LuBiV<sub>2</sub>O<sub>8</sub> [I-4m2, #119]
functional: r2SCAN
ρ: 6.247 g/cm^3
mean nearest-neighbor separation: 1.816 Å
a-axis length: 7.175 Å
c-axis lattice parameter: 6.339 Å
mean nearest-neighbour (NN) distance of bismuth for a coordination number of 8: 2.423 Å
mean nearest-neighbour (NN) distance of lutetium for a coordination number of 8: 2.355 Å

CuCd<sub>2</sub>AlS<sub>4</sub> [I-4, #82], using the CuHg<sub>2</sub>AlS<sub>4</sub> cell parameters
functional: TASK
theoretical minimum vertical band gap: 2.017 eV

Rb<sub>4</sub>KAgTe<sub>2</sub>H<sub>2</sub> [I4/mmm, #139]
functional: r2SCAN
remark: doubtful: the cell and its end members may not have kept one structure
energy of mixing ΔE<sub>mix</sub> (reference states: Rb<sub>2</sub>KTeH and Rb<sub>2</sub>AgTeH, both in space group P4/mmm): -46.54 meV/atom

beta-beryllium oxide, biaxially strained by +1% in the (110) plane
functional: CAM-B3LYP
theoretical minimum vertical band gap: 12.45 eV
experiment: unstrained BeO (wurtzite, P63mc): band gap = 10.6 eV

PbTi2SnO6 [R3m]
functional: PBEsol
remark: doubtful: the cells may differ in a second way, such as a distortion that only some of them made, so their differences needn't come from the stated change
lowest optical phonon frequency at Γ (imaginary shown as negative): 62.67 cm⁻¹

KRbMg3GeP4 [P2], -1.2% uniaxial strain along [001]
functional: HSE06
a-axis length: 5.976 Å
b-axis length: 5.985 Å
c-axis lattice parameter: 7.564 Å
ρ: 2.587 g/cm^3
mean nearest-neighbor separation: 2.676 Å
shortest P–neighbor distance in the first coordination shell: 2.395 Å

chalcostibite copper antimony disulfide, uniaxial [100] strain of +1.2%
functional: HSE06
longest S bond length in the first coordination shell: 2.429 Å
mean ε<sub>trans</sub>: -0.215 %

ScZn2 [P6/mmm]
functional: r2SCAN+D3(BJ)-ATM
density of electronic states g(E) within roughly 0.4 eV on either side of the Fermi level: 0.610 states/eV per atom
ħω_p (directional average): 5.688 eV
basal-plane Drude plasma energy ħω_p: 4.877 eV
unscreened plasma frequency along c: 7.035 eV
product of resistivity and electron mean free path, averaged over directions: 9.881 10⁻¹⁶ Ω m²
in-plane ρλ product: 12.95 10⁻¹⁶ Ω m²

KAsF4 [C2]
functional: PBEsol
b-axis length: 4.566 Å
c-axis lattice parameter: 6.237 Å
ρ: 3.034 g/cm^3
mean nearest-neighbour (NN) distance of potassium for a coordination number of 8: 2.835 Å

PbSeS [Ima2, #46]
functional: LDA
enthalpy of formation: -0.41 eV/atom

Zr<sub>3</sub>CuAu<sub>2</sub>Ga<sub>3</sub>Sn<sub>3</sub> [P-1, #2]
functional: r2SCAN
density of electronic states g(E) within roughly 0.4 eV on either side of the Fermi level: 0.378 states/eV per atom

AuSnSb<sub>2</sub> [Cmmm, #65], at a pressure of 2 GPa
functional: PBEsol
remark: doubtful
density of electronic states g(E) within roughly 0.2 eV on either side of the Fermi level: 0.440 states/eV per atom

Hg<sub>2</sub>Cd<sub>4</sub>SeTe<sub>5</sub> [P3m1, #156]
functional: r2SCAN
remark: without LO-TO splitting
ω<sub>max</sub>(Γ): 165 cm⁻¹

L12 FePd3 [Pm-3m], +4.5% biaxial strain in the (110) plane, other dimensions held
functional: PBEsol
lowest optical phonon frequency at Γ (imaginary shown as negative): 93.94 cm⁻¹

SrPbS<sub>2</sub> [R-3m, #166]
functional: PBEsol
remark: without LO-TO splitting
ω<sub>max</sub>(Γ): 242 cm⁻¹

CsKTe [P4/nmm, #129]
functional: PET-OMAD-S+D3(BJ) (machine-learned potential)
remark: without LO-TO splitting
ω<sub>max</sub>(Γ): 145 cm⁻¹

AuAl<sub>3</sub>As<sub>2</sub>Se<sub>2</sub> [P-4m2, #115]
functional: r2SCAN
enthalpy of formation: -0.58 eV/atom

AgGaSe2 [P-4m2], +2.4% uniaxial strain along [110]
functional: r2SCAN
mean atomic volume: 24.9 A^3/atom
experiment: unstrained AgGaSe2 (I-42d): volume = 24.42 Å³/atom (diffraction)

C54-titanium disilicide, biaxially strained by +2% in the (010) plane
functional: LDA
density of electronic states g(E) within roughly 0.2 eV on either side of the Fermi level: 0.381 states/eV per atom
E<sub>strain</sub>: 15.07 meV/atom
mean biaxial stress (tension positive): 8.599 GPa

Pd5PtCu2 [I4/mmm]
functional: EAM (force field)
arithmetic mean of the Voigt and Reuss shear moduli: 57.61 GPa
isotropic Young's modulus in the Voigt–Reuss–Hill (VRH) scheme: 156.0 GPa
highest Γ-point phonon frequency of the simulation cell: 239.7 cm⁻¹
energy of mixing ΔE<sub>mix</sub> (reference states: Pd<sub>3</sub>Cu and Pt<sub>3</sub>Cu, both in space group Pm-3m): 26.87 meV/atom
VRH Poisson's ratio: 0.354
v<sub>L</sub> (polycrystal): 4.477 km/s

RhPtNi<sub>2</sub>Cu<sub>4</sub> [Fmm2, #42]
functional: PET-OMat-S (machine-learned potential)
K<sub>0</sub>: 176 GPa

TiRhCuSn [F-43m, #216]
functional: BEEF-vdW
remark: doubtful: the cell is unstable against strain in DFT
C11: 140.8 GPa
C12: 146.6 GPa
C44: 64.36 GPa

Mg<sub>4</sub>PtZnGe<sub>2</sub> [P-6m2, #187]
functional: BEEF-vdW
mean atomic volume: 19.2 A^3/atom

Mg<sub>2</sub>Rh<sub>3</sub>In [Cmmm, #65], uniaxial [100] strain of -1.5%
functional: PBEsol
mean atomic volume: 15.1 A^3/atom